First-principles data

orthorhombic TiVO4 (Imm2); revTPSS; net magnetic moment μ: 0.17 μB/atom
rhombohedral barium nickel vanadate (BaNi2V2O8) (R-3); r2SCAN; net magnetic moment μ: 0.00 μB/atom
Pr2O3 (P-3m1); HSE06; net magnetic moment μ: 0.80 μB/atom
trigonal AgCoCuBi (P3m1); RPBE; net magnetic moment μ: 0.24 μB/atom
hexagonal Cr4AlSnC2 (P-6m2); LAK; net magnetic moment μ: 0.66 μB/atom
tetragonal Mn6In2CN (P4/mmm); LDA; net magnetic moment μ: 0.70 μB/atom
Hf2Nb2CrN5 (I4/mmm), +1.2% biaxial strain in the (001) plane; PBE; net magnetic moment μ: 0.21 μB/atom
L12 PdFe3 (Pm-3m); WC; net magnetic moment μ: 2.07 μB/atom
tetragonal Fe3Co2Ni (P4/mmm), -3.6% biaxial strain parallel to (001), zero out-of-plane strain; PBEsol; net magnetic moment μ: 1.99 μB/atom
Sr3MgCoO6 (R-3c), spins alternating (0001) planes; PBE+U; net magnetic moment μ: 0.00 μB/atom
rhombohedral NiFe (R-3m), -1% [0001] uniaxial strain; PBE; net magnetic moment μ: 1.60 μB/atom; vs measured: unstrained Fe0.5Ni0.5 (alloy, Fm-3m): saturation moment per atom = 1.65 μB (magnetisation)
V2STe2 (P-6m2), +5.4% shear strain between [1-100] and [11-20]; PBEsol; net magnetic moment μ: 0.25 μB/atom